HISS+SOC run on Bi2O2Se (I4/mmm), under +2.25% shear between [001] and [100] finished: mean electron mass = 0.21 m_e; vs measured: unstrained Bi2O2Se (body-centred tetragonal, I4/mmm): electron mass 0.14 m_e (single crystal, in the basal plane, 10 K, ARPES)
LAK run on C5FeO5 (C2/c) finished: mean electron mass = 3.59 m_e
vdW-DF3-opt1 run on Hf4ZrSSe9 (P3m1) (remark: doubtful: the gap is so narrow that the bands may be inverted) finished: mean electron mass = 0.54 m_e
rev-vdW-DF2 run on Au2GeSe3 (Cmc21), -0.75% biaxial strain in the (100) plane finished: mean electron mass = 0.29 m_e
DFT (PBEsol) run on InAl3P3Sb (Pmm2) (remark: doubtful) finished: mean electron mass = 0.30 m_e
r²SCAN+D3(BJ) run on CuC2N3 (Cmcm), under +1.2% shear between [001] and [100] finished: mean electron mass = 0.37 m_e
DFT-LDA run on ordered In0.6Al0.4P (R3m), (11-20)-plane biaxial strain: -1% finished: mean electron mass = 0.38 m_e
hybrid DFT (HSE06) run on 2H-BaNiO3 (P63/mmc), -2% biaxial strain in the (11-20) plane finished: mean electron mass = 1.33 m_e
TM run on InAl3SbAs3 (P3m1) finished: mean electron mass = 0.12 m_e
DFT-LDA run on AgCuBi2O2S2 (P-4m2) finished: mean electron mass = 0.22 m_e
DFT-LDA run on W2MoSe6 (P-6m2), +1.5% biaxial strain in the (0001) plane finished: mean electron mass = 0.72 m_e
r²SCAN+D3(BJ) run on C6H4S4 (P2_1/c), at 1.5 gigapascals (remark: doubtful) finished: mean electron mass = 1.17 m_e